## TaNbO5 (Pm), +2% uniaxial strain along [100]
LAK results
theoretical minimum direct band gap: 3.223 eV

## Hg6AgAu (R-3m)
r2SCAN results
remark: doubtful: it includes the strain energy of another functional's geometry
formation energy: 0.09 eV/atom

## tantalum pentoxide (Ta2O5) (Pmmn), under uniaxial strain of +0.75% in the [001] direction
PBEsol results
lattice constant a: 3.842 Å
b lattice parameter: 12.99 Å
unit-cell edge length c: 3.896 Å
density: 7.548 g cm⁻³
average nearest-neighbor distance ⟨dNN⟩: 1.911 Å
shortest Ta–neighbor distance in the first coordination shell: 1.874 Å
measured: unstrained Ta2O5 (α, orthorhombic (low)): density 8.3 g/cm³

## Pb2SnS2Te (Immm)
LDA results
remark: without LO-TO splitting
ω_max(Γ): 196 cm-1

## Al3As2Sb (Cm)
HSE06@PBE results
theoretical energy band gap: 1.70 eV

## triclinic CaGe2O5, under uniaxial strain of +1.5% in the [010] direction
PBE results
lattice constant a: 5.478 Å
b lattice parameter: 5.678 Å
unit-cell edge length c: 6.971 Å
density: 4.636 g cm⁻³
average nearest-neighbor distance ⟨dNN⟩: 1.863 Å
shortest O–neighbor distance in the first coordination shell: 1.775 Å
measured: CaGe2O5 (P-1): c = 6.862 Å (powder X-ray diffraction, on the paper's own axes); unstrained CaGe2O5 (phase not stated): density 4.86 g/cm³

## rhombohedral Sb2Se3 (R-3m)
LDA results
volume per atom: 25.3 Å³ per atom
measured: Sb2Se3 (Pnma): volume 26.92 Å³/atom (diffraction)

## rutile hafnium oxide
r2SCAN results
formation energy: -3.76 eV/atom
measured: HfO2 (phase not stated): formation enthalpy -266 kcal/mol (298 K)

## ordered Cd0.5Hg0.5Se (P3m1)
PBEsol results
bulk modulus K: 52 GPa

## La2Sb (I4/mmm), +1% biaxial strain in the (001) plane
PET-OMat-S (machine-learned potential) results
volume per atom: 33.4 Å³ per atom
measured: unstrained La2Sb (I4/mmm): volume 32.32 Å³/atom (diffraction)

## InNaK2As2 (Ibam)
PET-MAD-S 1.6+D3(BJ) (machine-learned potential) results
lowest zone-center optical phonon frequency (negative if imaginary): 70.37 cm-1

## Ba2TiSnO6 (P4/mmm)
PBE results
volume per atom: 13.9 Å³ per atom